DFT results

* SrMg$_2$N$_2$ (P$\bar{3}$m1, trigonal), under biaxial strain of +1.6% in the (0001) plane: LDA atomic volume 14.1 Å³/atom
* LuTi$_3$N$_4$ (Pm$\bar{3}$m, cubic): PET-OMAD-S (machine-learned potential) atomic volume 10.1 Å³/atom
* epsilon-zirconium dihydride: LDA atomic volume 8.8 Å³/atom; vs lab value: volume 9.13 Å³/atom (diffraction)
* Mg2Si (Fm-3m), +3% uniaxial strain along [001]: GGA-PBE atomic volume 21.9 Å³/atom; vs lab value: unstrained Mg2Si (Fm-3m): volume 21.34 Å³/atom (diffraction)